Relaxed structures from a DFT study of interstitial Mn in Cu2O (Pn-3m)

They can include metastable forms and reference structures, such as a clean host or a free molecule. Learned potentials proposed many of the starting structures, and made any amorphous part.

A periodic cell (Cu36MnO18, charge +3), relaxed in r2SCAN with forces of up to 0.11 eV/Å left:
55
Lattice="0 -4.2466 -8.4931 -8.4931 0 4.2466 -4.2466 8.4931 0" pbc="T T T"
O -3.225 0.858 -7.441
O -3.063 -3.041 -7.135
Cu -2.012 -0.143 -6.454
Cu -4.239 1.995 -6.408
Cu -4.222 -1.893 -6.307
Cu -6.365 4.243 -6.151
O -5.386 -0.743 -5.48
O -0.841 -1.149 -5.42
O -5.264 3.053 -5.307
Cu -6.474 -2.048 -4.688
Cu -8.532 -0.184 -4.38
Cu -2.03 -1.954 -4.26
Cu -10.761 1.943 -4.342
Cu -8.411 3.42 -4.26
Cu -4.246 4.227 -4.326
Cu -4.33 0.124 -4.226
Cu -6.35 2.012 -4.24
Cu -12.276 4.347 -4.187
Cu -2.146 1.849 -4.088
O -7.427 0.832 -3.319
O -6.797 -3.145 -3.11
O -7.542 5.891 -3.105
Mn -9.19 5.245 -3.025
O -3.28 0.959 -2.939
Cu -6.982 4.085 -2.423
Cu -8.493 1.863 -2.189
Cu -8.086 -2.181 -2.1
Cu -4.38 2.227 -2.147
Cu -10.827 3.641 -2.142
Cu -4.205 6.483 -2.104
Cu -6.357 0.078 -2.032
Cu -2.012 0.1 -1.895
Cu -3.963 -1.524 -1.731
O -5.522 3.448 -1.361
O -9.6 2.793 -1.01
O -5.056 7.606 -0.89
O -5.333 -0.751 -0.754
Cu -8.619 4.227 -0.33
Cu -6.424 2.321 -0.194
Cu -4.382 4.328 -0.192
Cu -8.402 0.03 -0.062
Cu -6.29 6.52 -0.034
Cu -2.1 2.148 0.108
Cu -10.666 6.499 0.077
Cu -4.207 0.24 0.297
O -7.555 5.38 0.695
O -7.363 1.204 0.953
O -11.779 5.352 0.996
Cu -6.482 4.364 1.805
Cu -8.647 6.292 1.877
Cu -6.423 0.049 2.046
Cu -8.492 2.124 2.072
Cu -10.778 4.228 2.077
O -9.769 7.24 2.995
O -9.695 3.1 3.064

A periodic cell (Cu36MnO18, charge +3, atomic moments summing to 3.8 μB), relaxed in r2SCAN:
55
Lattice="0 -4.2466 -8.4931 -8.4931 0 4.2466 -4.2466 8.4931 0" pbc="T T T"
Cu -0.341 -4.087 -8.348
O -3.187 1.046 -7.452
Cu -4.176 2.19 -6.412
Cu -6.358 4.244 -6.376
Cu -4.295 -2.201 -6.33
Cu -2.162 0.018 -6.343
O -9.498 3.129 -5.37
O -5.283 -1.041 -5.303
O -1.111 -1.007 -5.254
O -5.183 3.283 -5.328
Cu -10.474 1.776 -4.398
Cu -8.09 4.084 -4.407
Cu -6.282 2.207 -4.312
Mn -10.574 4.291 -4.251
Cu -2.146 -2.085 -4.2
Cu -8.492 0.011 -4.241
Cu -4.208 0.009 -4.248
Cu -4.159 4.307 -4.182
Cu -6.516 -1.71 -4.093
O -7.436 1.194 -3.291
O -3.177 1.068 -3.165
O -7.433 5.307 -3.175
O -7.471 -3.106 -3.13
Cu -4.331 -2.138 -2.19
Cu -6.441 0.089 -2.2
Cu -8.516 2.207 -2.199
Cu -8.532 -2.038 -2.062
Cu -2.126 -0.011 -2.123
Cu -4.243 2.124 -2.124
Cu -6.352 4.27 -2.119
Cu -4.159 6.398 -2.069
Cu -10.755 4.412 -1.756
O -5.417 -1.053 -1.172
O -5.306 3.183 -1.081
O -5.293 7.444 -1.068
O -9.571 3.179 -1.049
Cu -4.319 -0.059 -0.072
Cu -8.523 0.044 0.03
Cu -10.6 2.113 0.027
Cu -6.38 2.141 -0.028
Cu -8.459 4.214 -0.028
Cu -4.265 4.244 -0.01
Cu -6.332 6.339 -0.044
Cu -10.613 6.374 -0.003
Cu -2.189 2.042 0.059
O -7.372 5.262 1.006
O -3.287 0.961 1.072
O -7.413 1.082 1.051
O -11.564 5.31 1.165
Cu -6.233 -0.165 1.745
Cu -6.31 4.239 2.087
Cu -8.439 6.305 2.054
Cu -8.461 2.063 2.201
Cu -10.536 4.183 2.205
O -9.54 3.077 3.293

A periodic cell (Cu36MnO18, charge +1, atomic moments summing to 3.9 μB), relaxed in r2SCAN with forces of up to 0.14 eV/Å left:
55
Lattice="0 -4.2466 -8.4931 -8.4931 0 4.2466 -4.2466 8.4931 0" pbc="T T T"
Cu -0.332 -4.106 -8.358
O -3.178 0.987 -7.426
Cu -4.147 2.169 -6.405
Cu -6.352 4.242 -6.38
Cu -4.316 -2.184 -6.333
Cu -2.153 -0.047 -6.333
O -9.544 3.146 -5.37
O -5.146 3.298 -5.352
O -1.1 -1.083 -5.26
O -5.281 -0.986 -5.327
Cu -10.489 1.786 -4.373
Cu -8.096 4.121 -4.42
Cu -4.225 0.066 -4.269
Cu -6.282 2.25 -4.345
Mn -10.578 4.281 -4.252
Cu -2.143 -2.105 -4.162
Cu -8.487 0.014 -4.247
Cu -4.11 4.292 -4.192
Cu -6.492 -1.727 -4.119
O -7.439 1.232 -3.334
O -3.175 1.067 -3.153
O -7.425 -3.119 -3.141
O -7.457 5.332 -3.129
Cu -4.36 -2.104 -2.158
Cu -6.466 0.116 -2.233
Cu -8.51 2.209 -2.197
Cu -8.536 -2.113 -2.083
Cu -2.14 -0.042 -2.129
Cu -4.241 2.128 -2.124
Cu -6.346 4.298 -2.113
Cu -4.139 6.359 -2.081
Cu -10.688 4.414 -1.767
O -5.468 -1.012 -1.171
O -5.305 3.19 -1.094
O -5.283 7.417 -1.103
O -9.533 3.164 -1.004
Cu -4.368 -0.041 -0.055
Cu -6.402 2.146 -0.067
Cu -6.348 6.358 -0.07
Cu -8.532 0.037 -0.033
Cu -8.453 4.214 0.029
Cu -4.244 4.187 0.014
Cu -10.619 6.376 0
Cu -2.186 2.01 0.091
Cu -10.581 2.111 0.056
O -7.456 1.098 0.992
O -7.386 5.321 1.02
O -3.313 0.947 1.092
O -11.52 5.276 1.176
Cu -6.3 -0.148 1.757
Cu -6.314 4.294 2.082
Cu -8.436 6.365 2.083
Cu -8.471 2.06 2.187
Cu -10.511 4.158 2.239
O -9.53 3.041 3.33

A periodic cell (Cu36MnO18, charge +2, atomic moments summing to 4.8 μB), relaxed in r2SCAN:
55
Lattice="0 -4.2466 -8.4931 -8.4931 0 4.2466 -4.2466 8.4931 0" pbc="T T T"
Cu -0.365 -4.082 -8.335
O -3.169 1.041 -7.452
Cu -4.16 2.188 -6.417
Cu -6.359 4.247 -6.374
Cu -4.306 -2.187 -6.329
Cu -2.16 0.004 -6.334
O -9.502 3.132 -5.378
O -5.296 -1.032 -5.299
O -5.166 3.292 -5.341
O -1.117 -1.029 -5.243
Cu -10.46 1.755 -4.416
Cu -8.091 4.096 -4.418
Cu -6.277 2.224 -4.328
Cu -2.155 -2.094 -4.178
Cu -8.487 0.008 -4.246
Cu -4.223 0.023 -4.248
Mn -10.593 4.266 -4.245
Cu -4.145 4.3 -4.174
Cu -6.512 -1.725 -4.086
O -7.439 1.21 -3.313
O -3.176 1.068 -3.164
O -7.457 5.308 -3.159
O -7.468 -3.11 -3.125
Cu -4.348 -2.125 -2.178
Cu -6.45 0.106 -2.213
Cu -8.519 2.209 -2.207
Cu -8.549 -2.064 -2.056
Cu -2.127 -0.017 -2.127
Cu -4.242 2.127 -2.125
Cu -6.353 4.279 -2.118
Cu -4.143 6.385 -2.067
Cu -10.746 4.424 -1.747
O -5.44 -1.036 -1.172
O -5.301 3.192 -1.085
O -5.277 7.446 -1.081
O -9.567 3.179 -1.049
Cu -4.333 -0.045 -0.077
Cu -6.333 6.351 -0.063
Cu -8.523 0.036 0.024
Cu -10.593 2.111 0.03
Cu -6.381 2.149 -0.038
Cu -8.453 4.218 -0.029
Cu -4.25 4.237 -0.006
Cu -10.616 6.375 0
Cu -2.197 2.034 0.076
O -7.412 1.081 1.038
O -7.367 5.278 0.997
O -3.303 0.957 1.086
O -11.542 5.295 1.175
Cu -6.237 -0.161 1.746
Cu -6.314 4.249 2.082
Cu -8.423 6.32 2.054
Cu -8.453 2.056 2.197
Cu -10.524 4.156 2.212
O -9.531 3.052 3.309

A periodic cell (Cu36MnO18, charge -1), relaxed in r2SCAN with forces of up to 0.27 eV/Å left:
55
Lattice="0 -4.2466 -8.4931 -8.4931 0 4.2466 -4.2466 8.4931 0" pbc="T T T"
O -3.092 0.92 -7.299
Cu -4.197 -2.074 -6.477
Cu -6.282 4.08 -6.383
Cu -2.05 -0.276 -6.329
Cu -4.176 1.987 -6.234
O -5.219 -0.966 -5.396
O -1.006 -1.398 -5.293
O -5.377 2.967 -5.211
Cu -8.411 3.725 -4.961
Cu -6.605 -2.128 -4.762
Cu -10.668 1.97 -4.276
Cu -8.529 -0.051 -4.175
Cu -4.305 4.126 -4.228
O -7.688 5.296 -4.152
Cu -4.234 -0.073 -4.083
Cu -6.548 2.03 -4.111
Cu -2.279 1.971 -3.977
Cu -12.249 4.351 -3.97
Cu -2.12 -1.732 -3.668
Mn -9.044 5.122 -3.095
O -6.696 -3.088 -3.023
O -7.652 1.048 -2.98
O -3.348 1.006 -2.826
Cu -8.581 2.774 -2.608
Cu -6.67 4.663 -2.246
Cu -4.383 6.463 -2.052
Cu -8.144 -2.237 -2.037
Cu -4.407 2.285 -2.029
Cu -6.489 0.092 -1.928
Cu -1.983 0.085 -1.869
Cu -3.7 -1.692 -1.755
Cu -10.828 3.895 -1.732
O -5.468 3.53 -1.184
O -5.346 -0.961 -0.934
O -9.588 2.85 -0.762
Cu -8.561 4.568 -0.665
O -5.031 7.649 -0.711
Cu -6.41 2.302 -0.142
Cu -8.537 -0.147 -0.026
Cu -2.02 2.155 0.034
Cu -4.281 4.338 0.005
Cu -10.686 6.346 0.011
Cu -4.239 0.079 0.115
Cu -6.206 6.412 0.106
O -7.418 5.178 0.849
O -7.506 1.165 0.854
O -3.019 1.045 1.114
O -11.864 5.334 1.065
Cu -8.679 6.106 1.796
Cu -6.532 0.008 1.923
Cu -6.362 4.216 1.996
Cu -8.499 2.159 2.06
Cu -10.797 4.258 2.148
O -9.912 7.09 2.762
O -9.576 3.239 3.115

A periodic cell (Cu36MnO18, charge -1, atomic moments summing to 4 μB), relaxed in r2SCAN with forces of up to 0.16 eV/Å left:
55
Lattice="0 -4.2466 -8.4931 -8.4931 0 4.2466 -4.2466 8.4931 0" pbc="T T T"
Cu -0.334 -4.076 -8.31
O -3.118 0.919 -7.402
Cu -4.062 2.161 -6.43
Cu -6.335 4.231 -6.4
Cu -4.373 -2.21 -6.307
Cu -2.139 -0.113 -6.266
O -5.325 -0.961 -5.35
O -9.602 3.126 -5.396
O -5.08 3.287 -5.398
O -1.114 -1.164 -5.175
Cu -8.041 4.087 -4.51
Cu -10.489 1.759 -4.386
Cu -6.265 2.273 -4.391
Cu -4.258 0.054 -4.269
Cu -8.484 0.022 -4.244
Cu -4.07 4.245 -4.185
Mn -10.549 4.281 -4.237
Cu -2.249 -2.153 -4.135
Cu -6.505 -1.696 -4.097
Cu -2.097 2.064 -4.149
O -7.47 1.305 -3.369
O -7.379 -3.115 -3.122
O -3.205 1.016 -3.121
O -7.607 5.313 -3.108
Cu -6.525 0.174 -2.251
Cu -4.463 -2.074 -2.152
Cu -8.528 2.25 -2.195
Cu -8.564 -2.156 -2.071
Cu -2.117 -0.053 -2.109
Cu -4.252 2.139 -2.132
Cu -6.416 4.327 -2.128
Cu -4.066 6.354 -2.084
Cu -10.671 4.424 -1.729
O -5.532 -0.943 -1.167
O -5.299 3.26 -1.142
O -5.187 7.443 -1.126
O -9.544 3.143 -0.948
Cu -4.41 0.014 -0.065
Cu -6.387 2.199 -0.104
Cu -6.269 6.385 -0.106
Cu -8.543 0.01 -0.008
Cu -8.44 4.232 0.026
Cu -4.217 4.19 0.004
Cu -10.635 6.381 0.003
Cu -2.175 1.983 0.122
O -7.444 1.126 0.938
O -7.363 5.381 0.961
O -3.345 0.948 1.114
O -11.484 5.223 1.189
Cu -6.33 -0.147 1.746
Cu -6.309 4.321 2.014
Cu -8.352 6.425 2.107
Cu -8.453 2.045 2.17
Cu -10.474 4.109 2.259
O -9.492 2.992 3.359

A periodic cell (Cu36MnO18, atomic moments summing to 1.1 μB), relaxed in r2SCAN:
55
Lattice="0 -4.2466 -8.4931 -8.4931 0 4.2466 -4.2466 8.4931 0" pbc="T T T"
O -3.126 0.867 -7.356
Cu -4.215 -2.089 -6.446
Cu -6.246 4.086 -6.415
Cu -2.075 -0.26 -6.325
Cu -4.168 1.965 -6.293
O -5.224 -0.947 -5.385
O -5.312 2.98 -5.254
O -1.021 -1.316 -5.243
Cu -8.304 3.731 -4.953
Cu -6.578 -1.885 -4.473
Cu -10.669 1.954 -4.273
Cu -8.53 -0.04 -4.185
Cu -6.474 2.015 -4.169
Cu -4.26 4.124 -4.233
Cu -4.24 -0.086 -4.029
Cu -2.214 1.992 -4.034
Cu -12.358 4.308 -4.004
O -7.515 5.171 -4.005
Cu -2.157 -1.699 -3.658
Mn -9.155 5.208 -3.166
O -6.904 -3.136 -3.01
O -7.638 1.106 -3.046
O -3.316 1.075 -2.87
Cu -8.654 2.748 -2.605
Cu -6.619 4.505 -2.411
Cu -4.439 2.291 -2.057
Cu -4.322 6.457 -2.061
Cu -8.234 -2.217 -1.995
Cu -6.499 0.116 -1.999
Cu -1.996 0.101 -1.901
Cu -3.732 -1.64 -1.771
Cu -10.834 3.836 -1.733
O -5.549 3.493 -1.196
O -5.386 -0.925 -0.968
O -9.483 2.878 -0.777
O -5.081 7.597 -0.763
Cu -8.539 4.634 -0.734
Cu -6.419 2.269 -0.091
Cu -4.328 4.314 -0.051
Cu -2.046 2.128 0.05
Cu -10.673 6.365 0.006
Cu -8.548 -0.109 0.065
Cu -4.288 0.113 0.096
Cu -6.258 6.378 0.052
O -7.437 5.153 0.83
O -7.456 1.141 0.961
O -3.055 1.029 1.128
O -11.818 5.324 1.066
Cu -8.657 6.087 1.819
Cu -6.457 -0.051 1.941
Cu -6.371 4.216 1.988
Cu -8.457 2.146 2.139
Cu -10.773 4.246 2.164
O -9.811 7.103 2.844
O -9.583 3.209 3.149

A periodic cell (Cu36MnO18, atomic moments summing to 4.9 μB), relaxed in r2SCAN with forces of up to 0.17 eV/Å left:
55
Lattice="0 -4.2466 -8.4931 -8.4931 0 4.2466 -4.2466 8.4931 0" pbc="T T T"
Cu -0.36 -4.093 -8.321
O -3.166 0.978 -7.425
Cu -4.127 2.175 -6.415
Cu -6.356 4.247 -6.378
Cu -4.334 -2.176 -6.323
Cu -2.158 -0.051 -6.312
O -9.545 3.134 -5.377
O -5.132 3.3 -5.363
O -5.297 -0.971 -5.324
O -1.112 -1.088 -5.232
Cu -10.472 1.754 -4.391
Cu -6.273 2.256 -4.355
Cu -8.088 4.108 -4.44
Cu -8.484 0.011 -4.25
Cu -4.234 0.069 -4.262
Cu -2.179 -2.106 -4.152
Mn -10.591 4.265 -4.248
Cu -4.101 4.277 -4.184
Cu -6.501 -1.721 -4.107
O -7.445 1.249 -3.347
O -7.423 -3.113 -3.131
O -3.176 1.054 -3.138
O -7.501 5.33 -3.124
Cu -4.393 -2.098 -2.154
Cu -6.481 0.133 -2.239
Cu -8.516 2.215 -2.202
Cu -8.555 -2.115 -2.075
Cu -2.123 -0.046 -2.122
Cu -4.241 2.131 -2.124
Cu -6.366 4.307 -2.121
Cu -4.103 6.355 -2.081
Cu -10.689 4.432 -1.748
O -5.484 -0.989 -1.169
O -5.305 3.21 -1.11
O -5.242 7.423 -1.112
O -9.541 3.156 -1
Cu -4.377 -0.017 -0.063
Cu -6.4 2.162 -0.08
Cu -6.317 6.361 -0.09
Cu -8.534 0.036 -0.019
Cu -8.445 4.21 0.012
Cu -4.238 4.189 0.011
Cu -10.618 6.377 0.002
Cu -2.194 2.006 0.101
Cu -10.581 2.097 0.065
O -7.44 1.101 0.983
O -7.374 5.328 0.987
O -3.332 0.956 1.105
O -11.502 5.252 1.179
Cu -6.289 -0.162 1.747
Cu -6.312 4.297 2.057
Cu -8.413 6.367 2.075
Cu -8.458 2.046 2.188
Cu -10.493 4.133 2.241
O -9.518 3.017 3.339

A periodic cell (Cu36MnO18, charge +2, atomic moments summing to 4.8 μB), relaxed in r2SCAN:
55
Lattice="0 -4.2466 -8.4931 -8.4931 0 4.2466 -4.2466 8.4931 0" pbc="T T T"
O -3.179 0.991 -7.453
Cu -2.135 -0.138 -6.455
Cu -4.196 2.058 -6.359
Cu -6.319 4.155 -6.359
Cu -4.057 -2.133 -6.283
Cu -6.186 0.296 -6.297
O -1.092 -1.263 -5.453
O -5.269 -1.069 -5.305
O -9.486 3.102 -5.272
O -5.244 3.121 -5.294
Cu -2.115 -2.244 -4.292
Cu -8.495 -0.169 -4.346
Cu -6.342 2.037 -4.297
Cu -2.092 2.011 -4.272
Cu -12.638 4.155 -4.268
Cu -4.226 -0.021 -4.208
Cu -10.567 2.027 -4.237
Cu -8.437 4.182 -4.209
Cu -4.19 4.175 -4.229
Cu -6.168 -2.148 -4.023
O -7.439 0.932 -3.322
O -7.292 -3.342 -3.176
O -3.163 1.022 -3.154
O -7.393 5.26 -3.148
Cu -8.448 -2.315 -2.188
Cu -6.393 -0.096 -2.21
Cu -8.452 1.965 -2.187
Cu -2.129 -0.095 -2.13
Cu -4.231 2.088 -2.119
Cu -10.494 4.095 -2.097
Cu -6.34 4.183 -2.113
Cu -8.465 6.333 -2.114
Cu -4.227 6.28 -2.131
O -5.332 -1.111 -1.09
O -5.32 3.096 -1.052
O -5.252 7.384 -1.089
O -9.442 3.02 -1.05
Cu -6.477 1.854 -0.326
Cu -8.578 -0.15 -0.16
Cu -4.283 -0.082 0.018
Cu -2.161 1.979 0.007
Cu -8.405 4.11 0.011
Cu -4.259 4.152 0.018
Cu -10.589 6.272 -0.037
Cu -6.329 6.329 -0.04
O -7.51 0.881 0.955
O -7.405 5.284 1.013
O -3.195 0.925 1.101
O -11.624 5.244 1.073
Cu -8.859 1.829 1.94
Mn -6.438 -0.402 1.957
Cu -6.526 2.194 2.07
Cu -10.62 4.139 2.138
Cu -8.45 6.298 2.121
O -9.606 3.005 3.155

A periodic cell (Cu36MnO18, charge +2, atomic moments summing to 4.8 μB), relaxed in r2SCAN:
55
Lattice="0 -4.2466 -8.4931 -8.4931 0 4.2466 -4.2466 8.4931 0" pbc="T T T"
O -3.195 1.168 -7.493
Cu -4.253 -2.031 -6.449
Cu -2.224 0.003 -6.448
Cu -4.29 2.145 -6.363
Cu -6.394 4.261 -6.381
O -9.629 3.378 -5.433
O -5.337 -1.016 -5.34
O -5.411 3.138 -5.285
Cu -8.493 4.553 -4.532
Cu -2.04 -1.956 -4.395
Cu -10.618 2.279 -4.294
Cu -6.348 -2.097 -4.222
Cu -4.268 0.003 -4.224
Cu -8.427 0.05 -4.156
Cu -2.256 2.125 -4.238
Cu -4.27 4.138 -4.23
Cu -12.703 4.245 -4.151
Cu -6.409 2.092 -4.126
O -7.361 5.454 -3.352
O -7.345 -3.194 -3.109
O -3.159 0.976 -3.104
O -7.478 1.102 -2.937
Cu -8.507 2.88 -2.923
Cu -6.387 4.303 -2.256
Cu -4.193 -2.125 -2.153
Cu -8.402 -2.057 -2.109
Cu -2.043 -0.082 -2.067
Cu -6.215 -0.044 -2.134
Cu -4.242 2.095 -2.113
Cu -10.571 4.131 -2.09
Cu -4.239 6.15 -1.913
O -9.416 -0.825 -1.137
Mn -8.494 1.095 -1.094
O -9.482 2.96 -1.101
O -5.308 3.262 -1.149
O -5.283 -1.176 -1.002
O -5.259 7.364 -0.938
Cu -4.24 -0.012 0.002
Cu -6.261 2.199 0.013
Cu -2.048 2.155 0.017
Cu -8.549 4.18 -0.03
Cu -4.25 4.296 -0.033
Cu -10.648 6.278 0.057
Cu -6.441 6.351 0.051
Cu -8.465 -0.737 0.674
O -7.571 1.109 0.802
O -3.176 1.108 1.027
O -11.702 5.178 1.121
O -7.563 5.297 1.065
Cu -6.455 0.144 1.95
Cu -8.472 2.142 2.07
Cu -6.446 4.264 2.105
Cu -8.589 6.445 2.082
Cu -10.548 4.194 2.166
O -9.426 3.202 3.238

A periodic cell (Cu36MnO18, charge +1, atomic moments summing to 3.9 μB), relaxed in r2SCAN:
55
Lattice="0 -4.2466 -8.4931 -8.4931 0 4.2466 -4.2466 8.4931 0" pbc="T T T"
O -3.415 1.202 -7.245
Cu -4.097 -2.04 -6.556
Cu -6.408 4.295 -6.36
Cu -4.472 2.246 -6.176
Cu -2.301 0.196 -6.024
O -5.218 -1.089 -5.418
O -1.132 -1.118 -5.394
O -9.54 3.012 -5.172
O -5.545 3.269 -5.106
Cu -8.43 -0.209 -4.42
Cu -6.268 -2.158 -4.342
Cu -2.153 -2.158 -4.29
Cu -4.26 -0.039 -4.226
Cu -2.208 2.076 -4.239
Cu -8.518 4.189 -4.213
Cu -6.557 2.063 -4.15
Cu -4.298 4.229 -4.147
Cu -10.772 2.253 -4.042
O -7.404 -3.159 -3.279
O -7.596 0.894 -3.184
O -7.472 5.313 -3.216
O -3.192 0.988 -3.111
Cu -8.521 -2.13 -2.23
Cu -2.09 -0.167 -2.177
Cu -6.414 -0.087 -2.164
Cu -6.438 4.235 -2.154
Cu -4.282 -2.139 -2.146
Cu -8.624 2.005 -2.128
Cu -4.212 2.15 -2.101
Cu -10.667 4.26 -2.145
Cu -4.194 6.217 -2.08
O -5.318 -1.088 -1.068
O -9.657 3.127 -1.093
O -5.325 3.235 -1.105
O -5.279 7.302 -1.055
Mn -1.817 1.855 -0.338
Cu -8.399 -0.222 -0.131
Cu -4.171 -0.032 -0.081
Cu -6.236 1.978 -0.147
Cu -8.566 4.203 -0.071
Cu -10.573 6.275 -0.01
Cu -6.467 6.35 -0.002
Cu -2.467 4.041 0.14
Cu -4.748 4.498 0.158
O -7.112 0.685 0.807
O -3.049 1.073 0.89
O -7.506 5.229 1.038
O -11.586 5.198 1.096
Cu -8.168 1.724 1.855
Cu -10.443 4.011 1.949
Cu -6.195 -0.254 2.074
Cu -6.392 4.205 2.105
Cu -8.537 6.205 2.198
O -9.181 2.895 2.782
Cu -12.657 8.404 4.193

A periodic cell (Cu36MnO18, charge +3), relaxed in r2SCAN with forces of up to 0.24 eV/Å left:
55
Lattice="0 -4.2466 -8.4931 -8.4931 0 4.2466 -4.2466 8.4931 0" pbc="T T T"
O -3.381 1.153 -7.317
Cu -4.128 -2.028 -6.504
Cu -6.333 4.345 -6.421
Cu -4.404 2.232 -6.232
Cu -2.284 0.197 -6.04
O -5.227 -1.056 -5.372
O -1.138 -1.134 -5.408
O -9.529 3.047 -5.198
O -5.477 3.286 -5.183
Cu -8.415 -0.221 -4.418
Cu -6.274 -2.145 -4.317
Cu -2.159 -2.149 -4.278
Cu -2.17 2.115 -4.277
Cu -4.252 0.007 -4.204
Cu -6.504 2.09 -4.22
Cu -8.5 4.198 -4.208
Cu -4.267 4.232 -4.165
Cu -10.747 2.196 -4.122
O -7.409 -3.177 -3.286
O -7.534 0.907 -3.245
O -7.451 5.305 -3.193
O -3.156 1.054 -3.136
Cu -8.622 -2.143 -2.343
Cu -6.391 -0.071 -2.175
Cu -8.571 1.998 -2.174
Cu -10.638 4.253 -2.182
Cu -4.268 -2.131 -2.138
Cu -2.101 -0.096 -2.127
Cu -6.426 4.2 -2.142
Cu -4.188 6.235 -2.087
Cu -4.153 2.141 -2.024
O -5.302 -1.066 -1.064
O -9.607 3.127 -1.147
O -5.356 3.165 -1.072
O -5.306 7.286 -1.06
Mn -1.83 1.721 -0.249
Cu -8.403 -0.231 -0.149
Cu -4.173 0.051 -0.122
Cu -6.324 1.967 -0.086
Cu -8.556 4.183 -0.072
Cu -4.232 8.434 -0.056
Cu -10.556 6.308 0.007
Cu -6.46 6.292 -0.012
Cu -4.69 4.428 0.124
Cu -2.425 3.91 0.164
O -7.247 0.733 0.9
O -3.082 1.133 0.912
O -7.515 5.21 1.049
O -11.576 5.212 1.093
Cu -10.449 4.024 1.949
Cu -8.335 1.702 1.99
Cu -6.243 -0.224 2.086
Cu -6.395 4.215 2.127
Cu -8.535 6.214 2.193
O -9.363 2.864 2.941

A periodic cell (Cu36MnO18, charge -1), relaxed in r2SCAN with forces of up to 0.12 eV/Å left:
55
Lattice="0 -4.2466 -8.4931 -8.4931 0 4.2466 -4.2466 8.4931 0" pbc="T T T"
O -3.486 1.197 -7.202
Cu -4.046 -1.983 -6.63
Cu -6.34 4.335 -6.481
Cu -4.534 2.271 -6.163
Cu -2.338 0.175 -5.971
O -5.25 -1.146 -5.467
O -1.105 -1.134 -5.404
O -9.556 2.972 -5.113
O -5.577 3.346 -5.109
Cu -6.236 -2.232 -4.349
Cu -2.152 -2.134 -4.293
Cu -8.525 -0.299 -4.327
Cu -4.325 -0.082 -4.265
Cu -6.574 2.092 -4.18
Cu -2.271 2.056 -4.227
Cu -8.524 4.168 -4.187
Cu -4.296 4.252 -4.131
Cu -10.838 2.219 -4.023
O -7.324 -3.224 -3.24
O -7.565 0.877 -3.214
O -3.305 0.965 -3.15
O -7.495 5.343 -3.231
Cu -8.614 -2.142 -2.4
Cu -6.394 -0.099 -2.171
Cu -2.098 -0.07 -2.175
Cu -6.479 4.256 -2.161
Cu -4.287 -2.112 -2.135
Cu -8.587 1.962 -2.115
Cu -10.601 4.203 -2.108
Cu -4.196 6.264 -2.08
Cu -4.039 2.231 -1.953
O -5.384 3.262 -1.112
O -5.297 7.35 -1.068
O -5.282 -1.045 -1.03
O -9.624 3.058 -1.042
Mn -1.752 1.939 -0.431
Cu -4.038 0.054 -0.176
Cu -6.236 1.963 -0.158
Cu -8.348 -0.278 -0.149
Cu -8.577 4.184 -0.029
Cu -10.519 6.294 0.037
Cu -6.486 6.41 0.015
Cu -2.52 3.974 0.22
Cu -4.791 4.515 0.16
O -7.052 0.617 0.792
O -2.942 1.189 0.806
O -7.525 5.256 1.045
O -11.578 5.225 1.107
Cu -8.107 1.677 1.834
Cu -10.569 3.929 2.048
Cu -6.168 -0.294 2.1
Cu -6.442 4.164 2.087
Cu -8.546 6.205 2.23
O -9.11 2.869 2.709
Cu -12.699 8.455 4.211

A periodic cell (Cu36MnO18, atomic moments summing to 1.1 μB), relaxed in r2SCAN with forces of up to 0.11 eV/Å left:
55
Lattice="0 -4.2466 -8.4931 -8.4931 0 4.2466 -4.2466 8.4931 0" pbc="T T T"
O -3.44 1.203 -7.238
Cu -4.049 -2.017 -6.627
Cu -6.315 4.309 -6.393
Cu -4.48 2.24 -6.151
Cu -2.303 0.21 -5.974
O -5.217 -1.115 -5.482
O -1.111 -1.134 -5.413
O -9.556 3.007 -5.152
O -5.532 3.282 -5.075
Cu -6.221 -2.195 -4.372
Cu -8.492 -0.263 -4.389
Cu -2.137 -2.15 -4.295
Cu -4.28 -0.071 -4.266
Cu -6.58 2.07 -4.161
Cu -2.248 2.076 -4.233
Cu -8.522 4.177 -4.195
Cu -10.801 2.228 -4.051
Cu -4.285 4.238 -4.108
O -7.327 -3.184 -3.273
O -7.614 0.884 -3.207
O -7.474 5.327 -3.231
O -3.249 0.968 -3.145
Cu -8.577 -2.141 -2.351
Cu -4.295 -2.135 -2.156
Cu -6.429 -0.099 -2.191
Cu -2.108 -0.118 -2.175
Cu -6.459 4.248 -2.152
Cu -8.615 1.988 -2.112
Cu -10.608 4.25 -2.128
Cu -4.209 6.258 -2.074
Cu -4.031 2.204 -1.954
O -5.321 -1.069 -1.077
O -9.639 3.105 -1.056
O -5.352 3.255 -1.108
O -5.3 7.341 -1.052
Mn -1.814 1.885 -0.355
Cu -8.375 -0.243 -0.157
Cu -4.135 0.017 -0.159
Cu -6.239 1.973 -0.166
Cu -8.577 4.216 -0.046
Cu -10.554 6.295 0.011
Cu -6.486 6.386 0.004
Cu -4.781 4.53 0.147
Cu -2.519 3.96 0.235
O -7.095 0.667 0.792
O -2.999 1.053 0.866
O -7.518 5.258 1.048
O -11.581 5.232 1.121
Cu -8.167 1.671 1.862
Cu -10.513 3.977 2.011
Cu -6.191 -0.265 2.075
Cu -6.409 4.205 2.094
Cu -8.559 6.198 2.223
O -9.177 2.862 2.752
Cu -12.686 8.443 4.216
